Computed values

Al7Cu3Ni4 (#156) was studied in PBEsol, where its volume equals 13.2 Å³ per atom.

Within MACE-MPA-0 (machine-learned potential), BiSb7 (#160) is found to have a volume of 33.0 Å³ per atom.

RbBr2Cl (#123) was studied in PBEsol (remark: doubtful), where its directionally averaged hole effective mass (harmonic mean) equals 2.200 m_0.

Within rev-vdW-DF2, Ti2CS2 (#139) is found to have a mean density of states in a window of roughly ±0.2 eV centred on E_F of 0.343 states/eV per atom.

ZnCuSrGe2 (#119) (under biaxial strain of +1.5% in the (001) plane, other dimensions fixed) was studied in PBEsol, where its ⟨d_NN⟩ equals 2.678 Å, its minimum first-shell coordination distance d_min of Cu equals 2.527 Å and its distance from Cu to its farthest first-shell neighbor equals 2.527 Å.

Within PBE, ScIn3N4 (#215) (same cell size and shape as Y3ScN4) (remark: without LO-TO splitting) is found to have a highest Γ-point phonon frequency of 527 cm-1.

Within LDA, Zr2LaKO6 (#121) (at a pressure of 4.5 GPa) is found to have a (V − V_0)/V_0 of -2.409 %.

Within MACE-MPA-0 (machine-learned potential), Lu4Sb2O (I4/mmm) (remark: doubtful: it relaxed to a cell whose proportions differ from the given one's by over 8%) is found to have a formation energy per atom of -1.36 eV/atom.

Within AM05, AlBN2 (P3m1) (at 4 GPa) (remark: without LO-TO splitting) is found to have a highest Γ-point phonon frequency of 1035 cm-1.

A two-dimensional (2D) nanosheet of SnCdO2 (same cell size and shape as PbSnO2) was studied in PBEsol, where its ionization energy equals 4.30 eV.

GaScAl2O6 (I-42m) was studied in PBEsol (remark: without LO-TO splitting), where its highest Γ-point phonon frequency equals 1017 cm-1.

Ru3SiGe4 (P3m1) (-2.25% biaxial strain in the (0001) plane) was studied in r²SCAN, where its calculated band gap E_g equals 0.00 eV.

Within PBE, ZnSn2Te3 (#164) (remark: doubtful) is found to have a mean density of states in a window of roughly ±0.2 eV centred on E_F of 0.201 states/eV per atom.

Si2CGe (#122) (biaxial ε_∥ = +2%, (001) plane) was studied in PBEsol, where its lowest zone-centre optic mode frequency (negative when imaginary) equals 146.0 cm-1.

Within Stillinger-Weber (force field), Cd8S4Te3Se (#156) is found to have a volume of 28.4 Å³ per atom.

YSc2InN4 (I-4m2) (-1% biaxial strain in the (001) plane) was studied in PET-OMAD-S+D3(BJ) (machine-learned potential), where its volume equals 11.9 Å³ per atom.

NbLiO3 (#14) (+2% [010] uniaxial strain) was studied in PET-OMat-S (machine-learned potential), where its volume equals 12.7 Å³ per atom. Measurements on unstrained NbLiO3 (R3c) find a volume of 10.62 Å³/atom (293 K, diffraction).

Within PBEsol, B1 PbS (R3m starting geometry) is found to have a ρ of 7.724 g cm⁻³, a ⟨d_NN⟩ of 2.952 Å, a lattice constant a of 5.903 Å and a shortest distance between lead and a neighbouring atom of 2.952 Å. Experiment gives it a density of 7.6 g/cm³ (rock salt, 300 K) and a = 5.936 Å (galena).

AlCl3 (C2/m) (-2.25% biaxial strain in the (001) plane, other dimensions held) was studied in PBE+D3(BJ), where its calculated band gap E_g equals 5.12 eV.

FeGa (Pm-3m) was studied in MACE-MPA-0 (machine-learned potential) (remark: without LO-TO splitting), where its highest Γ-point phonon frequency equals 224 cm-1.

Within PBE+D3(BJ), HfPtS2Se2 (Pm) (-2% uniaxial strain along [010]) is found to have a calculated band gap E_g of 0.39 eV.

Nb2LiNaO6 (#146) (at a pressure of 4 GPa) was studied in PBEsol, where its low-frequency dielectric constant equals 40.4.

Within PET-OMat-S (machine-learned potential), MoGe2C3 (#186) is found to have a c44 of 63.06 GPa.

Within PBEsol, FeSrCO2 (#123) (biaxial ε_∥ = -1.2%, (100) plane) is found to have a cell parameter along the c axis of 3.573 Å, a ρ of 5.491 g cm⁻³, a ⟨d_NN⟩ of 2.043 Å, a minimum first-shell coordination distance d_min of Sr of 2.659 Å, a distance from Sr to its farthest first-shell neighbor of 2.817 Å and an out-of-plane strain normal to (100) of 0.980 %.

Within MACE-MPA-0 (machine-learned potential), rock-salt InSb (#225) is found to have a longitudinal wave velocity of the polycrystalline aggregate of 3.194 km/s, a transverse acoustic velocity v_T in polycrystalline form of 1.623 km/s and a θ_D from elastic constants of 177.1 K. Experiment gives InSb (F-43m) a longitudinal speed of sound of 3.59 km/s (293 K) and a transverse speed of sound of 1.91 km/s (293 K). Experiment gives InSb (zincblende, F-43m) a Debye temperature of 208 K (from elastic constants, referred to 0 K).

GeSi9 (#8) (+2% [010] uniaxial strain) was studied in PBEsol, where its volume equals 20.5 Å³ per atom.

Zn2Mg2S3Se (#156) (same cell size and shape as Cd2Zn2S3Se) was studied in PBEsol, where its ⟨d_NN⟩ equals 2.410 Å and its mean distance d_avg of the 4 nearest atoms from the Mg site equals 2.487 Å.

CdAu3 (#221) (at a pressure of 12 GPa) was studied in SCAN, where its lowest zone-centre optic mode frequency (negative when imaginary) equals 88.80 cm-1.

Within PBEsol, Pd2Co3Fe (#156) is found to have a formation energy per atom of 0.09 eV/atom.

Within PBE, AlB2P3 (#156) (+0.5% [0001] uniaxial strain) is found to have a lattice constant a of 3.412 Å, a cell parameter along the c axis of 8.688 Å, a ρ of 2.684 g cm⁻³, a ⟨d_NN⟩ of 2.038 Å, a minimum first-shell coordination distance d_min of Al of 2.244 Å and a distance from Al to its farthest first-shell neighbor of 2.399 Å.

Within WC, a two-dimensional (2D) nanosheet of BiSc2SbSe4Te2 (+2% equibiaxial in-plane strain) is found to have a CBM effective mass of 0.17 m_0.

Al4As3Sb (#8) was studied in SCAN, where its calculated band gap E_g equals 1.29 eV.